DFT results

M-yttrium tantalate; PET-OMat-S (machine-learned potential); atomic volume 12.6 Å^3/atom [expt.: YTaO4 (P2/c): volume 12.21 Å³/atom (diffraction)]
wurtzite gallium phosphide in P6₃mc, shear strain of +5.4% between the [0001] and [112̄0] directions; DFT-PBEsol; mean distance to the closest neighbouring atom 2.341 Å; distance from phosphorus to the closest atom in its first coordination shell 2.341 Å; distance from phosphorus to the furthest atom in its first coordination sphere 2.366 Å
rock-salt rubidium chloride; SCAN; atomic volume 35.5 Å^3/atom [expt.: volume 35.60 Å³/atom (diffraction)]
hexagonal CsMgCl3 in P63/mmc, -1.5% biaxial strain in the (0001) plane; PET-OMAD-S (machine-learned potential); E_strained − E_unstrained 1.527 meV atom⁻¹; mean biaxial stress (tension positive) -0.621 GPa
Cd₂SSe in P3m1, -4.5% biaxial strain parallel to (0001); DFT-PBE; atomic volume 26.7 Å^3/atom
CdMgSSe in P3m1; DFT-PBE; hole effective mass m_h* harmonically averaged over directions 0.444 m_e
TaTi3Si4 in Pmmm, +3% uniaxial strain along [100], other dimensions held; DFT-PBEsol; electronic DOS in a window of about ±0.2 eV centered on the Fermi energy 0.610 states/eV per atom; E_strained − E_unstrained 9.189 meV atom⁻¹; longitudinal stress in uniaxial tension (+) or compression (−) 6.789 GPa
HfZrNbN3 in Imm2, +2.25% biaxial strain in the (100) plane, other dimensions held; DFT-PBE; electronic DOS in a window of about ±0.2 eV centered on the Fermi energy 0.362 states/eV per atom; mean biaxial stress (tension positive) 12.83 GPa
Mg2Cd3Te5 in R3m, -1% uniaxial strain along [0001]; DFT-PBEsol; atomic volume 33.7 Å^3/atom
Ga₃AsSb₂ in Imm2, uniaxial [100] strain of -0.8%; DFT-PBE (remark: without LO-TO splitting); highest optical phonon frequency at Γ 239 cm^-1
CaAl₂HfO₆ in P4/mmm, with the lattice vectors of SrAl₂HfO₆; DFT-PBEsol; mean distance to the closest neighbouring atom 1.975 Å; mean bond length between the Ca site and its 12 nearest neighbours 2.710 Å
Cd₃Pr in R3̄m, -1% biaxial strain parallel to (0001); DFT-PBE; atomic volume 24.7 Å^3/atom
strontium hexaboride (SrB₆) in Pm3̄m, with the lattice vectors of LaB₆; DFT-r2SCAN; compression modulus 169 GPa
zirconium nitride (ZrN) in Fm3̄m, with the lattice vectors of TiN; DFT-PBE; mean distance to the closest neighbouring atom 2.124 Å; mean bond length between the Zr site and its 6 nearest neighbours 2.124 Å
MoVS₄ in P6̄m2, at p = 2 GPa; DFT-r2SCAN; total magnetic moment per atom 0.16 μ_B/atom
In2Ga3Sb5 in R3m; DFT-r2SCAN; atomic volume 31.4 Å^3/atom
Mo₂NbS₅Se, free-standing 2D crystal; DFT-PBEsol (remark: doubtful); electron work function 5.74 eV
RuCo2NiSi8 in P2/m, -3.6% biaxial strain in the (100) plane; SevenNet-l3i5 (machine-learned potential); atomic volume 13.2 Å^3/atom
Ge₅S₂SeTe₂ in I4mm; optB88-vdW; m_e* 0.26 m_e
BaCaTi₂O₆ in Pmm2; MACE-MPA-0 (machine-learned potential) (remark: doubtful: it relaxed to a cell whose proportions differ from the given one's by over 8%); atomic volume 13.2 Å^3/atom
Cr2Te3 in R-3; DFT-PBE; length of lattice vector a 6.892 Å; unit-cell parameter c 18.45 Å; mass density 6.388 g/cm3; mean distance to the closest neighbouring atom 2.729 Å [expt.: Cr2Te3 (P-31c): density 7 g/cm³]
ScTi₃C₄ in Cmmm; PET-MAD-S 1.6 (machine-learned potential); atomic volume 10.8 Å^3/atom
InBi in P4/nmm; PET-OMat-S (machine-learned potential); atomic volume 31.4 Å^3/atom [expt.: volume 29.88 Å³/atom (diffraction)]
rock-salt aluminum nitride, +1% biaxial strain parallel to (111); HSE06@PBE; calculated E_g 5.68 eV [expt.: unstrained AlN (wurtzite, P63mc): band gap 6.2 eV (298 K)]